First-principles data

In₂Ga₅P₇ [R3m], +1.5% biaxial strain in the (0001) plane by DFT-PBE => hole mass (harmonic mean over directions) 0.186 m_e, energy relative to the unstrained cell 4.583 meV/atom, mean in-plane stress, positive in tension 2.222 GPa
ordered Ba₀.₅Ca₀.₅SnO₃ [P4/mmm] by DFT (r2SCAN) (remark: doubtful) => hole mass (harmonic mean over directions) 1.082 m_e
RbKH4N2 [Pm], +1.5% uniaxial strain along [100], other dimensions held by DFT (LDA) (remark: doubtful) => hole mass (harmonic mean over directions) 1.460 m_e
Lu₂YSc₃O₉ [P3m1], +3% biaxial strain in the (0001) plane by AM05 => hole mass (harmonic mean over directions) 0.945 m_e
ZnSiO₃ [Ibam], -1% biaxial strain in the (100) plane by DFT-PBEsol => hole mass (harmonic mean over directions) 2.317 m_e, energy relative to the unstrained cell 0.808 meV/atom, mean in-plane stress, positive in tension -0.689 GPa
Rb₄CrS₄ [P-43m] by DFT (LDA) => hole mass (harmonic mean over directions) 2.398 m_e, largest spin moment on one atom 1.782 μB
SrPbZr2O6 [I4mm], on the lattice of SrPbTi2O6 by DFT-PBE (remark: doubtful) => hole mass (harmonic mean over directions) 0.796 m_e
SrAl₂HfO₆ [R32], at 4 GPa by DFT (r2SCAN) (remark: doubtful) => hole mass (harmonic mean over directions) 1.798 m_e
ordered Ge₀.₂₅Sn₀.₇₅O₂ [P2/m] by DFT (r2SCAN) => hole mass (harmonic mean over directions) 1.449 m_e
ZrGeSi2O8 [P2/m] by DFT-PBE => hole mass (harmonic mean over directions) 1.613 m_e
CuAlSSe [Cc] by DFT-PBE => hole mass (harmonic mean over directions) 0.487 m_e
BaSnTi2O6 [Pmm2] by DFT-PBE => hole mass (harmonic mean over directions) 1.398 m_e
CdF2, sheet, +1% biaxial strain in its plane by DFT (r2SCAN) (remark: doubtful) => hole mass (harmonic mean over directions) 1.819 m_e
NaH₂N [P4₂/ncm] by optB88-vdW (remark: doubtful) => hole mass (harmonic mean over directions) 2.511 m_e
ordered Ge₁.₅Si₁.₅N₄ [C2], +4.5% shear strain between [010] and [001] by DFT-PBE (remark: doubtful) => hole mass (harmonic mean over directions) 1.266 m_e
AlTaCl₈ [P2] by LAK (remark: doubtful) => hole mass (harmonic mean over directions) 4.849 m_e
K4CdP2 [R-3m], -1.6% uniaxial strain along [11-20] by DFT-PBEsol (remark: doubtful) => hole mass (harmonic mean over directions) 2.257 m_e
Ag2HfWO6 [C2] by DFT-PBE => hole mass (harmonic mean over directions) 1.501 m_e
LaY₂ScO₆ [P3m1] by DFT-PBE (remark: doubtful) => hole mass (harmonic mean over directions) 1.547 m_e
LiLu₄AlS₈ [F-43m] by DFT-PBE => hole mass (harmonic mean over directions) 0.593 m_e
HfGeO₄ [Pmn2₁], on the lattice of HfTiO4 by vdW-DF2 => hole mass (harmonic mean over directions) 3.323 m_e
HfGe3O8 [P2/m] by PBEsol+U => hole mass (harmonic mean over directions) 1.518 m_e
cubic perovskite PbHfO₃ by revPBE (remark: doubtful) => hole mass (harmonic mean over directions) 1.699 m_e
rock-salt CsBr [Fm-3m] by DFT-PBE (remark: doubtful) => hole mass (harmonic mean over directions) 1.645 m_e
ordered MoS₀.₅Se₁.₅, ultrathin sheet, +1.6% biaxial strain in its plane by DFT-PBEsol (remark: doubtful) => hole mass (harmonic mean over directions) 0.602 m_e
Na2YTe2F [Cmmm] by DFT-PBE => hole mass (harmonic mean over directions) 0.674 m_e, shear modulus (Hill average) 19.10 GPa, Young's modulus (Hill average) 48.63 GPa, Poisson's ratio (Hill average) 0.273, longitudinal speed of sound in a polycrystal 3.949 km/s
GeWO5 [I4mm], at 2 GPa by DFT-PBE (remark: doubtful) => hole mass (harmonic mean over directions) 1.466 m_e
PbTeO₃ [P2₁/m] by DFT (r2SCAN) => hole mass (harmonic mean over directions) 1.305 m_e
GeSi₆C₇ [R3m], on the lattice of SnSi6C7 by DFT-PBE => hole mass (harmonic mean over directions) 0.588 m_e
InGaZnO₄ [R3m], -3.6% uniaxial strain along [0001] by DFT-PBEsol (remark: doubtful: the differences between the cells may be largely numerical noise or rounding) => hole mass (harmonic mean over directions) 1.062 m_e
KMnI₃ [P6₃/mmc] by DFT-PBE => hole mass (harmonic mean over directions) 1.399 m_e, largest spin moment on one atom 4.210 μB
Bi₂O₂Se [I4/mmm], at 4.5 GPa by DFT (LDA) => hole mass (harmonic mean over directions) 0.472 m_e; vs measured: Bi2O2Se (I4/mmm) at ambient pressure: hole mass = 2.41 m_e (single crystal, longitudinal, ARPES)